We ran DFT-LDA on tetragonal indium gallium aluminum arsenide InGa$_{2}$AlAs$_{4}$ (No. 115) and found that its mean atomic volume is 23.5 Å³ per atom.

When trigonal Cd3 Hg1 S2 Te2 (No. 156) is calculated with Stillinger-Weber (force field), the modulus of rigidity (Hill average) is 23.58 GPa, the VRH Young's modulus is 60.87 GPa, the single-crystal elastic constant C11 is 76.18 GPa, the single-crystal elastic constant C12 is 31.48 GPa, the single-crystal elastic constant C13 is 32.35 GPa and the single-crystal elastic constant C33 is 92.92 GPa.

We ran HSE06 hybrid DFT on A15 Nb$_{3}$Au (+1.5% biaxial strain in the (111) plane) and found that its lowest zone-centre optic mode frequency (negative when imaginary) is 72.28 1/cm.

When cubic rubidium lithium bismuth chloride Rb$_{2}$LiBiCl$_{6}$ (No. 225) is calculated with CAM-B3LYP, the calculated bandgap is 7.33 eV.

We ran DD-r2SCANH on rhombohedral As2 Mg2 O8 Sr1 (No. 148) and found that its calculated smallest valence-to-conduction band gap at the same k-point is 7.547 eV.

When rhombohedral Ge1 In1 Te3 (No. 148) is calculated with HSE06+D3(BJ), the harmonic mean of the directional hole effective masses is 0.407 m0, the modulus of rigidity (Hill average) is 19.66 GPa, the VRH Young's modulus is 49.50 GPa, the single-crystal elastic constant C11 is 85.36 GPa, the single-crystal elastic constant C12 is 27.69 GPa and the single-crystal elastic constant C13 is 15.04 GPa.

We ran r2SCAN meta-GGA on tetragonal cesium rubidium cadmium phosphide CsRbCd$_{2}$P$_{2}$ (No. 99) and found that its lowest zone-centre optic mode frequency (negative when imaginary) is 60.51 1/cm.

We ran r2SCAN+rVV10 on tetragonal TlF (thallous fluoride) (No. 129) (at 1.5 GPa) and found that its relative volume variation is -4.957 %.

When orthorhombic Al1 As1 Ga4 P4 (No. 44) is calculated with HSE06 hybrid DFT, the calculated bandgap is 2.15 eV.

We ran HSE03 on cubic yttrium gallium carbide Y$_{3}$GaC (No. 221) and found that its mean atomic volume is 22.9 Å³ per atom.

We ran DFT (PBEsol) on TiNbAlC (P-6m2) and found that its lowest zone-centre optic mode frequency (negative when imaginary) is 89.72 1/cm, its phonon resistivity ρ$_{ph}$ perpendicular to c at room temperature is 18.64 μΩ cm, its c-axis electron-phonon resistivity at room temperature is 37.58 μΩ cm, its electron-phonon interaction constant lambda is 0.221 and its electron mean free path at room temperature is 10.05 nm. Measurements on TiNbAlC (P63/mmc) find a resistivity of 78 μΩ cm (300 K).

When Sc3Pd2Zn3Si (P-62m) is calculated with HSE06 hybrid DFT, the enthalpy of formation is -0.72 eV per atom.

We ran SCAN on tetragonal ZnP$_{2}$ (zinc diphosphide) (No. 98) and found that its harmonic mean of the directional hole effective masses is 0.269 m0. Experimentally, ZnP2 (P21/c) has a hole mass of 4.27 m_e (along a, exciton reflectivity and transmission spectra).

When hexagonal tin magnesium selenide SnMgSe$_{2}$ (No. 186) is calculated with rVV10, the lowest zone-centre optic mode frequency (negative when imaginary) is 20.31 1/cm.

We ran HSE06 hybrid DFT on rhombohedral magnesium cadmium tungsten oxide MgCd$_{2}$WO$_{6}$ (No. 146) (+3% shear strain between [0001] and [11-20]) and found that its calculated bandgap is 4.01 eV.

When Cd3HgSSeTe2 (Cm) is calculated with Stillinger-Weber (force field), the modulus of rigidity (Hill average) is 22.83 GPa, the VRH Young's modulus is 59.14 GPa, the highest Γ-point phonon frequency of the simulation cell is 335.6 1/cm, the mixing enthalpy with respect to P$\bar{4}$2m Cd$_{4}$SSeTe$_{2}$ and P$\bar{4}$2m Hg$_{4}$SSeTe$_{2}$ is -0.626 meV per atom, the VRH Poisson's ratio is 0.296 and the polycrystalline longitudinal elastic wave velocity v$_{l}$ is 3.542 km/s.

We ran r2SCAN meta-GGA on MgCdSSe (Pmm2) and found that its mean atomic volume is 25.7 Å³ per atom.

We ran HSE06 hybrid DFT on tetragonal RhPd$_{2}$In$_{3}$ intermetallic (No. 123) and found that its calculated bandgap is 0.00 eV.

We ran PET-OMat-S (machine-learned potential) on monoclinic scandium gallium aluminum nitride Sc$_{2}$GaAlN$_{4}$ (No. 10) (-1% uniaxial strain along [100]) and found that its strain energy is 0.924 meV per atom and its longitudinal stress in uniaxial tension (+) or compression (−) is -2.927 GPa.

We ran SCAN+rVV10 on WO2F2 (Cmcm) and found that its calculated bandgap is 3.06 eV.

We ran EAM (force field) on tetragonal CuTaAl$_{6}$ intermetallic (No. 123) and found that its bulk elastic modulus is 87 GPa.

We ran r2SCAN meta-GGA on ZnTe (Pmmn) (remark: without LO-TO splitting) and found that its maximum zone-center phonon frequency (no LO-TO splitting) is 201 1/cm. Experiment gives ZnTe (zinc blende, F-43m) a highest zone-centre phonon of 177 cm⁻¹ (single crystal, 300 K, off-resonance Raman).

We ran r2SCAN+SOC on TaTi2Mo9 (Immm) and found that its mean atomic volume is 15.7 Å³ per atom.

When monoclinic calcium vanadium oxide Ca$_{5}$VO$_{6}$ (No. 12) (-2% uniaxial strain along [010]) is calculated with r2SCAN meta-GGA (remark: not the ground state), the mean atomic volume is 12.9 Å³ per atom.

We ran vdW-DF3-opt1 on PtTe (R-3m) (+1.2% uniaxial strain along [1-100]) and found that its calculated bandgap is 0.00 eV. Measurements on unstrained PtTe (R-3m) find a band gap of 0 eV (a metal, no gap).

When orthorhombic BaIBr (barium bromide iodide) (No. 62) is calculated with r2SCAN meta-GGA, the lowest zone-centre optic mode frequency (negative when imaginary) is 45.68 1/cm, the ε$_{∞}$ (isotropic average) is 3.788 and the isotropically averaged refractive index n(λ → ∞) is 1.946.

We ran DFT (PBEsol) on RbK2ReO4 (I-4) (pressure: 5 GPa) (remark: without LO-TO splitting) and found that its maximum zone-center phonon frequency (no LO-TO splitting) is 876 1/cm.

We ran PET-OMat-S (machine-learned potential) on rhombohedral Ge1 Mg1 Te2 (No. 166) and found that its modulus of rigidity (Hill average) is 26.69 GPa, its VRH Young's modulus is 67.25 GPa, its single-crystal elastic constant C11 is 82.72 GPa, its single-crystal elastic constant C12 is 25.17 GPa, its single-crystal elastic constant C13 is 32.20 GPa and its single-crystal elastic constant C33 is 75.47 GPa.

When hexagonal yttrium gallium aluminum nitride YGaAlN$_{3}$ (No. 186) is calculated with r2SCAN meta-GGA, the enthalpy of formation is -1.11 eV per atom.

We ran OFR2 on rhombohedral Mg1 Pb4 Se2 Te3 (No. 160) and found that its mean atomic volume is 39.1 Å³ per atom.

When tetragonal SrMgScPt$_{2}$ intermetallic (No. 119) (on the lattice of SrMgTiPt2) is calculated with HSE06 hybrid DFT, the lowest zone-centre optic mode frequency (negative when imaginary) is 93.71 1/cm.

We ran PET-OMAD-S (machine-learned potential) on trigonal B1 Ga2 Sb3 (No. 156) and found that its enthalpy of formation is 0.17 eV per atom.